First-principles data

When strontium platinum aluminum silicide (Sr2Pt3AlSi4) (P-4m2, #115) is calculated with r²SCAN, the volume is 18.5 Å³ per atom. We ran r²SCAN on barium copper phosphide (BaCu10P4) (C2/m, #12) and found that its volume is 14.2 Å³ per atom. We ran r²SCAN+rVV10 on F2 O1 Sb4 Sr8 (I4/mmm, #139) and found that its volume is 28.7 Å³ per atom. We ran r²SCAN on Pd12Cu6Bi intermetallic (R-3, #148) and found that its volume is 14.4 Å³ per atom. We ran r²SCAN on L21 ScPt2In and found that its volume is 17.5 Å³ per atom. We ran r²SCAN on dysprosium iridium telluride (Dy7Ir2Te2) (Imm2, #44) and found that its volume is 26.6 Å³ per atom. When Li2 Np1 Sb1 Te4 (P2/m, #10) is calculated with r²SCAN+rVV10, the volume is 29.0 Å³ per atom. When La2YCu2Al7 (R-3m) is calculated with r²SCAN, the volume is 19.4 Å³ per atom. When Pd4Cu3Ag intermetallic (P4/mmm, #123) is calculated with r²SCAN, the volume is 14.0 Å³ per atom. We ran r²SCAN+rVV10 on C7H12N2O2 (P-1, #2) and found that its volume is 7.9 Å³ per atom. Experiment gives it a volume of 8.29 Å³/atom (100 K, diffraction). When rubidium lithium actinium chloride (RbLiAcCl5) (C2/c, #15) is calculated with r²SCAN+rVV10, the volume is 32.9 Å³ per atom. We ran r²SCAN+rVV10 on promethium erbium indium telluride (PmErIn2Te4) (P2/m, #10) and found that its volume is 33.5 Å³ per atom.